Computed values

WMnLiCl<sub>6</sub> (P312, #149) | r2SCAN with spin-orbit coupling in second variation | orbital contribution μ<sub>L</sub> to the moment of the most magnetic atom in r²SCAN: 0.007 Bohr magnetons
Mo<sub>3</sub>LiN<sub>2</sub>S<sub>4</sub> (Cm, #8) | r2SCAN+rVV10 | magnetization M: 0.00 μ_B/atom
WSeS (R3m) | r2SCAN+D4, harmonic | lowest Γ-point optical phonon frequency (r2SCAN, negative if imaginary): 205 cm⁻¹ | max. phonon frequency at q = 0 (r2SCAN, without NAC): 423 cm⁻¹ | lowest phonon frequency at cell-doubling wave vectors from r2SCAN (negative values denote imaginary modes): 22 cm⁻¹ | wavenumber of the largest imaginary mode at the r²SCAN level (written as negative, 0 if absent): 0 cm⁻¹ | maximum phonon frequency (r2SCAN): 423 cm⁻¹ | r2SCAN phonon frequency averaged over all modes: 236 cm⁻¹ [measured: WSeS (Janus 2H-type monolayer, P3m1): highest zone-centre phonon = 423 cm⁻¹ (monolayer, 10 K, Raman)]
Ta<sub>2</sub>Si (ditantalum silicide) (P6<sub>2</sub>22, #180), spin-restricted | PBE | ρ<sub>calc</sub>: 13.29 g cm⁻³ | atomization energy per atom: 7.50 eV/atom | DOS at E<sub>F</sub>: 0.61 per eV per atom [measured: Ta2Si (tetragonal, I4/mcm): density = 13.54 g/cm³ (theoretical density)]
Cs2ZrF6 (P-3m1), element: Cs | r²SCAN | average Cs 3d5/2 screening shift: 1.93 eV
Mn<sub>2</sub>SbI (P4mm, #99) | r2SCAN+rVV10 | cell volume per atom: 29.3 Å³/atom
LuOF (lutetium oxyfluoride) (R-3m, #166) | r²SCAN | cell volume per atom: 12.4 Å³/atom
Rb2SiO3 (Cmcm) | HSE06 | theoretical bandgap: 5.09 eV
Cs2NaMnBr6 (C2/m) | r2SCAN+U (remark: the magnetic order is undecided) | maximum local moment m<sub>max</sub>: 4.07 Bohr magnetons | μ_0M_s: 0.14 T | ferromagnetic stabilization energy relative to the lowest competing magnetic order: 0.0 meV per magnetic atom
RbOH (P4mm) | r2SCAN+rVV10 | ρ<sub>calc</sub>: 3.85 g cm⁻³ | energy above the convex hull of competing phases: 46 meV atom⁻¹ | atomization energy per atom: 3.41 eV/atom [measured: RbOH (P21/m): density = 3.203 g/cm³ (284 K)]
Ta<sub>3</sub>NiS<sub>6</sub> (P6<sub>3</sub>/mcm, #193) | r²SCAN | maximum local moment m<sub>max</sub>: 1.20 Bohr magnetons | μ_0M_s: 0.11 T | absolute DOS spin polarization at E<sub>F</sub>: 27 % | ferromagnetic stabilization energy relative to the lowest competing magnetic order: 16 meV per magnetic atom
NaPF<sub>6</sub> (sodium hexafluorophosphate) (P-31c, #163) | r²SCAN | magnetization M: 0.00 μ_B/atom
LuY2Fe3Al3 (R-3m) | r²SCAN | theoretical bandgap: 0.00 eV
Ga<sub>3</sub>Ir<sub>2</sub>Li<sub>5</sub> (R-3m, #166) | r²SCAN | ρ<sub>calc</sub>: 7.72 g cm⁻³ | atomization energy per atom: 3.50 eV/atom | DOS at E<sub>F</sub>: 0.28 per eV per atom
BiLaS<sub>3</sub> (P2<sub>1</sub>/m, #11) | HSE06+D3 | cell volume per atom: 23.6 Å³/atom
Sn<sub>3</sub>Mg<sub>3</sub>K<sub>2</sub>O<sub>10</sub> (C2/m, #12), spin-restricted | r²SCAN | enthalpy of formation: -2.14 eV/atom
Mo<sub>7</sub>O<sub>43</sub>P<sub>12</sub> (P1, #1) | r2SCAN+U | ρ<sub>calc</sub>: 3.34 g cm⁻³ | energy above the convex hull of competing phases: 39 meV atom⁻¹
Mn<sub>2</sub>SiO<sub>4</sub> (manganese orthosilicate) (Fddd, #70), element: Mn | PBEsol+U+V | average U value from linear response theory: 6.27 eV | average intersite interaction V with the ligands from linear-response theory: 0.68 eV | d character of the VBM (PBEsol+U+V): 27 %
chalcopyrite lithium indium diselenide | r²SCAN | cell volume per atom: 26.3 Å³/atom
MgGd<sub>3</sub>H<sub>8</sub> (Pm-3m, #221) | r²SCAN | ρ<sub>calc</sub>: 6.08 g cm⁻³ | energy above the convex hull of competing phases: 41 meV atom⁻¹ | atomization energy per atom: 3.30 eV/atom | DOS at E<sub>F</sub>: 0.15 per eV per atom
FeI<sub>3</sub> (iron(III) iodide) (C2/m, #12) | r2SCAN+U+rVV10 | cell volume per atom: 39.9 Å³/atom
MgIn<sub>2</sub>Te<sub>4</sub> (magnesium indium telluride) (I-4, #82) | HSE06 | theoretical smallest direct band-gap energy E<sub>g</sub>,dir: 2.03 eV
Ni2In-type magnesium silicide | PBE | magnetization M: 0.00 μ_B/atom
MoAu<sub>2</sub>O<sub>4</sub> (I4<sub>1</sub>/amd, #141) | PBE | magnetization M: 0.00 μ_B/atom
MnFe2O4 (Pmn21) | r2SCAN+U | cell volume per atom: 14.2 Å³/atom [measured: MnFe2O4 (Fd-3m): volume = 10.96 Å³/atom (diffraction)]
FeOCl·H<sub>2</sub>O (P2<sub>1</sub>, #4) | PBE | cell volume per atom: 16.4 Å³/atom
ordered BiIn<sub>0.5</sub>Ga<sub>0.5</sub>O<sub>3</sub> (Pm, #6) | r2SCAN+rVV10 | enthalpy of formation: -1.64 eV/atom
Zn<sub>3</sub>LaN<sub>3</sub> (P6<sub>3</sub>/mmc, #194) | HSE06 | theoretical smallest direct band-gap energy E<sub>g</sub>,dir: 1.90 eV | ρ<sub>calc</sub>: 6.69 g cm⁻³
PtNa<sub>2</sub>H<sub>4</sub> (I4/mmm, #139) | an optimally tuned hybrid (PBE-based) | tuned fraction of short-range exact exchange: 32.0 % | position variance ⟨r²⟩ − ⟨r⟩² of the tuning Wannier function: 1.33 Å²
SnFe<sub>2</sub>CrGe<sub>2</sub> (Cmmm, #65), double counting: fixed, kelvin: 600 | PBEsol+DMFT at 600 K with a fixed double counting | smaller of the magnetic-ion shares of the valence and conduction band edge states in DMFT, taken as 0 when no gap exists or a wide band sets it: 0.0 %
GaYRa<sub>2</sub>Te<sub>5</sub> (P-1, #2) | HSE06 | theoretical bandgap: 1.84 eV
Ni<sub>3</sub>Li<sub>2</sub>O<sub>6</sub> (P-1, #2) | r2SCAN+U | cell volume per atom: 9.1 Å³/atom